D03 Mn3Si: theory against experiment

Lattice constant a. Calculations give 5.59 Å with revTPSS, 5.619 Å with r2SCAN+D3, 5.677 Å with revPBE, 5.549 Å with DFT-PBEsol, 5.628 Å with r2SCAN+D4, 5.589 Å with rev-vdW-DF2, 6.187 Å with PBE0, 6.186 Å with DFT-HSE06, 5.62 Å with optB88-vdW, 5.492 Å with DFT (LDA), 5.642 Å with DFT-PBE, 5.645 Å with DFT-r2SCAN, 5.691 Å with RPBE and 6.066 Å with r2SCANh. In the lab it is 5.72 Å (D0_3), 5.722 Å (cubic DO3 (ordered Fe3Al type), powder X-ray diffraction) and 5.715 Å (diffraction).

Resistivity at 300 K. Calculations give 40 μΩ cm with DFT-PBEsol and 40.12 μΩ cm with phonons alone in PBEsol, with the spins held in order, at 300 K. Experiment gives 160 μΩ cm (293 K).

Density. Calculations give 7.12 g/cm³ with DFT-r2SCAN and 7.13 g/cm³ with DFT-PBE. Experiment gives 6.71 g/cm³ (low temperature form, pycnometry), 6.72 g/cm³ and 6.6 g/cm³ (cubic).